First-principles data

[DFT-PBEsol] KB3S5 in P1: electron effective mass = 1.03 electron masses
[DFT-PBEsol] CsZnCoH6 in P312: electron effective mass = 0.82 electron masses
[rVV10] ordered Mo0.75W0.25S2 in Imm2: hole mass (harmonic mean over directions) = 0.749 m_e
[r²SCAN-L] Ni3GeS4 in Pc: density of states within about 0.4 eV of the Fermi level = 0.657 states/eV per atom
[DFT-r2SCAN] Pd3Pb4 in R-3m, on the lattice of Pd3Sn4: density of states within about 0.2 eV of the Fermi level = 0.365 states/eV per atom
[DFT-PBEsol] In2AlGa5P6As2 in Pm: formation energy = -0.32 eV per atom
[DFT-PBEsol] Au7Ni in I4/mmm: lowest optical phonon at the zone centre (negative if imaginary) = 60.81 cm⁻¹
[DFT-r2SCAN] Ag3AsSe3 in R3c, -0.75% biaxial strain in the (0001) plane: volume = 23.9 Å³ per atom; vs experiment: unstrained Ag3AsSe3 (R3c): volume = 23.06 Å³/atom (diffraction)
[DFT-PBEsol] NiGaSi2O6 in R3, R3 order with 100% unlike pairs: density of states within about 0.4 eV of the Fermi level = 0.294 states/eV per atom, spin polarisation near the Fermi level = -93.13 %, largest spin moment on one atom = 1.000 μB
[DFT-HSE06] Ba3LaAg4 in P4/mmm: computed band gap = 0.00 eV
[DFT-PBEsol] Cu4InGaAl2S8 in Amm2: median energy of the optical transitions = 5.157 eV
[DFT-HSE06] Ca4MgCdP2As2 in Cm, +1% biaxial strain in the (001) plane: lattice constant a = 16.20 Å, lattice constant b = 4.274 Å, lattice constant c = 7.221 Å, density = 3.381 g/cm³, mean distance to the nearest neighbour = 2.737 Å, shortest distance from P to its first shell of neighbours = 2.546 Å
[PET-OMAD-S (machine-learned potential)] In3As2Sb in Immm: lowest optical phonon at the zone centre (negative if imaginary) = 42.47 cm⁻¹
[DFT-HSE06] CuAuBi2Te6 in Cm, +0.8% uniaxial strain along [001]: lattice constant a = 19.84 Å, lattice constant b = 4.509 Å, lattice constant c = 7.502 Å, density = 7.146 g/cm³, mean distance to the nearest neighbour = 2.751 Å, shortest distance from Cu to its first shell of neighbours = 2.610 Å
[DFT-PBEsol] TiFeCoGa in F-43m: volume = 11.8 Å³ per atom
[DFT-r2SCAN] FeB-type MnB in Pnma, +1.5% biaxial strain in the (010) plane: volume = 8.5 Å³ per atom; vs experiment: unstrained MnB (Pnma): volume = 8.58 Å³/atom (diffraction)